First-principles data

formula, space group, system, theory, remark, result, measured
MoTi, -, "(001)-cut slab, ~10 Å thick ({211} of the parent cubic lattice), outermost Ti replaced by Nb", DFT (PBEsol), -, work function 3.78 eV, -
wurtzstannite MnCu2GeS4, -, -, DFT (r2SCAN), -, lattice constant a 7.569 Å; lattice constant b 6.466 Å; lattice constant c 6.216 Å; density 4.180 g/cm³; mean distance to the nearest neighbour 2.274 Å; mean distance from Ge to its 4 nearest neighbours 2.246 Å, "a = 7.616, b = 6.517, c = 6.238 Å (295 K, powder XRD, on the paper's own axes), density 4.0999 g/cm³ (orthorhombic, X-ray density)"
(0 1 0)-oriented GeSiAs2O surface, Cc, 6.3 Å slab, DFT (PBEsol), -, mean distance to the nearest neighbour 1.998 Å; distance between the film's outermost nuclei 3.181 Å; shortest distance between two atoms 1.663 Å, -
Al6La, P4/nbm, "zirconium-on-lanthanum substitution, substituted fraction x = 1/4", AM05, doubtful: it includes the strain energy of another functional's geometry, substitution energy 0.91 eV, -
(1 0 0)-oriented ordered Mg0.4Cd0.2Hg0.4S surface, I-4m2, 6.1 Å slab, DFT-LDA, "doubtful: the cells may differ in a second way, such as a distortion that only some of them made, so their differences needn't come from the stated change", distance between the film's outermost nuclei 4.535 Å, -
AlIn2AsSb2, P3m1, "+2% biaxial strain in the (0001) plane, indexed on the ordered cell", DFT-LDA, -, computed gap between filled and empty levels 0.027 eV, -
NbYLa2O7, Ama2, -, WC, -, hole mass (harmonic mean over directions) 1.677 m_e, -
ordered Ga0.2Al0.8, P-1, "neutral gallium vacancy, supercell of 35 atoms", DFT (PBEsol), -, mean outward shift of the defect site's first shell of neighbours -0.064 Å; largest shift of a host atom 0.141 Å, -
(11-20)-oriented Co3Fe surface, P-6m2, 3.7 Å slab, revPBE, doubtful, spin polarisation near the Fermi level -75.26 %, -
ordered Ga0.5Al0.5Sb, P3m1, "neutral aluminum vacancy (site 3 of 3), supercell of 36 atoms", DFT (PBEsol), -, largest spin moment on one atom 0.086 μB, -
TaTiSi4, P2/c, -, PET-OMAD-S (machine-learned potential), -, energy of formation -0.63 eV/atom, -
(10-10)-oriented hcp Pd surface, -, 4.8 Å slab, EAM (force field), -, surface energy 1.58 J/m2, "Pd (fcc, Fm-3m): mean surface energy 2.1 J/m²"
SnHgPt, F-43m, -, DFT (PBEsol), -, density of states within about 0.4 eV of the Fermi level 0.428 states/eV per atom, -
(0 1 0)-oriented ordered Sn0.4Ge0.6Se0.2Te0.8 surface, Cm, 6.3 Å slab, DFT (PBE), "doubtful: the k-mesh, or the interpolation on it, may be too coarse", electron affinity 4.14 eV, -
InS, P63/mmc, "atomically thin sheet, 3L", PBE+D3(BJ), -, mean distance to the nearest neighbour 2.536 Å; height between the outermost atoms 21.36 Å; mean spacing of the layers 8.088 Å, -
CoNi3Si8, Pm-3m, "neutral Ni vacancy, 24-atom cell", PW91, -, density of states within about 0.4 eV of the Fermi level 0.258 states/eV per atom, -
WSSe, P-3m1, "atomically thin sheet, 2L", PBE+D3(BJ), -, electron affinity 4.22 eV, -
Si4Ge3C, P-43m, -, AM05, -, density of states within about 0.4 eV of the Fermi level 0.095 states/eV per atom, -
Cu3Ge, P-6m2, "neutral oxygen interstitial, 36-atom simulation cell, Cu-rich chemical potentials", DFT (r2SCAN), doubtful: it includes the strain energy of another functional's geometry, defect formation energy -0.85 eV, -
hexagonal GeO2, -, -, HSE06@PBE, -, computed band gap 5.29 eV, "band gap 6.6 eV (hexagonal, quartz type)"
InTe, -, "(001)-cut slab, approximately 9 Å thick", DFT (r2SCAN), -, density of states within about 0.2 eV of the Fermi level 0.407 states/eV per atom, -
(1 0 0)-oriented Ag2GeS3 surface, Cmc21, 11.7 Å slab, DFT (r2SCAN), -, computed band gap 1.44 eV, "bulk Ag2GeS3 (Cmc21): band gap 2.04 eV (powder, UV-vis diffuse reflectance)"
ordered YSc0.5Ga0.5N2, Cm, -, DFT (r2SCAN), -, computed band gap 1.20 eV, -
VMoC, I-4m2, -, PET-OMAD-S (machine-learned potential), -, energy of formation -0.26 eV/atom, -
(1 1 0)-oriented AgTi2 surface, I4/mmm, 4.0 Å slab, DFT (r2SCAN), -, surface energy 1.88 J/m2, -
Sn4Ni2CoAu, P2/m, -, DFT (PBEsol), -, energy of formation -0.24 eV/atom, -
In2GaP3, I-4m2, "(100) surface, 8.1 Å film", HSE06@PBE, -, computed band gap 1.85 eV, -
ordered Na0.5Li0.5AlSe2, C2221, "neutral aluminum vacancy (site 1 of 2), 32-atom host supercell, chemical potentials taken from the elemental phases", WC, doubtful: it includes the strain energy of another functional's geometry, defect formation energy 4.41 eV, -
PbAs2Se2Te2, R-3m, "atomically thin sheet, 2L", rVV10, -, mean distance to the nearest neighbour 2.913 Å; height between the outermost atoms 23.89 Å; mean spacing of the layers 13.46 Å, -
TaTiCN, R3m, "neutral interstitial carbon, 28-atom host supercell, chemical potentials taken from the elemental phases", PET-OMAD-S (machine-learned potential), -, defect formation energy 4.81 eV, -
Li3PSeS3, Cm, -, PET-OMat-S+D3(BJ) (machine-learned potential), -, volume 19.3 Å³/atom, -
TiS2, P-3m1, "sheet, 1 layer", PBE+D3(BJ), -, cleavage energy 0.53 J/m2, -